First-principles data

Task: estimate the r2SCAN with spin–orbit coupling result for Sc2Mn3Rh (P63/mmc).
Answer: Mn orbital moment for magnetization along the b axis 0.010 μ_B, Rh orbital moment for magnetization along the b axis 0.008 μ_B, μ_orb of Mn (spins ∥ [210]) 0.013 μ_B and μ_orb of Rh (spins ∥ [210]) 0.006 μ_B

Task: estimate the r2SCAN+rVV10 with HSE06 band edges result for the 2D heterostructure Bi2Te2S/phosphorene.
Answer: conduction-band edge of Bi2Te2S above that of phosphorene -1.205 eV

Q: What does r2SCAN with HSE06 band edges give for a niobium-on-zinc antisite defect (Nb_Zn) in Ba3ZnNb2O9 (P-3m1) (in the growth that favours it most) (remark: further charges may be stable)?
A: The energy of defect formation with the Fermi level at the gap centre is -3.78 eV.

Q: What does HSE06 give for cadmium at the silicon position (Cd_Si) in Si3N4 glass (mean over sites) (remark: this method missed its lab check in oxides; a learned potential made the glass)?
A: The vertical (Franck–Condon) -1 → -2 transition level above the VBM is 1.90 eV and the vertical transition level (-1 → -2), depth below the conduction band minimum is 2.26 eV.

Q: What does r²SCAN give for CsCrP2S7 (C2) (at 600 K)?
A: The lattice contribution to the thermal conductivity is 0.53 W/(m K), the lattice thermal conductivity κ_pure of isotopically pure material is 0.53 W/(m K), the polycrystalline lattice thermal conductivity (100 nm grain size) is 0.52 W/(m K), the phonon thermal diffusivity D_ph is 0.35 mm²/s, the volumetric heat capacity at constant volume is 1.52 MJ/(m³ K) and the heat-capacity-weighted anharmonic phonon linewidth as a percentage of frequency is 6.5.

Task: estimate the HSE06 result for Fm-3m ScN(100) on F-43m SiC(110) (remark: this method missed its lab check).
Answer: valence-band edge of ScN above that of SiC -0.06 eV

Task: estimate the r²SCAN result for Sc2IrGa (P4/mmm).
Answer: iridium electric field gradient (V_zz) 4.59 ×10²¹ V/m² and (V_xx − V_yy)/V_zz at the Ir site 0.00

Task: estimate the r2SCAN with spin–orbit coupling result for Mn2ZnGe (P4/mmm).
Answer: anisotropy constant K -0.61 MJ/m³ and magnetocrystalline anisotropy (MCA) -0.11 meV per magnetic atom

Task: estimate the GW (G0W0 from r2SCAN) result for Ag2InGaSe4 (I-4).
Answer: theoretical VBM–CBM gap 1.39 eV
When AgGa0.5In0.5Se2 (alloy, I-42d) is measured, the band gap is 1.4 eV (optical transmission edge).

Task: estimate the r2SCAN with spin–orbit coupling result for Pt2CrSe6 (C2/m).
Answer: μ_orb of Cr (spins ∥ [301]) -0.016 μ_B and Cr orbital moment for magnetization along the b axis -0.018 μ_B

Task: estimate the r²SCAN result for Ir-193 Mossbauer data on VIrPd2 (Ama2).
Answer: Ir Mössbauer ΔE_Q -1.27 mm/s, iridium electric field gradient (V_zz) -7.30 ×10²¹ V/m² and (V_xx − V_yy)/V_zz at the Ir site 0.90

Task: estimate the r²SCAN result for CaMg14MnO16 (Pmmm).
Answer: total magnon bandwidth W_mag 16 meV and magnon velocity (minimum) 0.29 km/s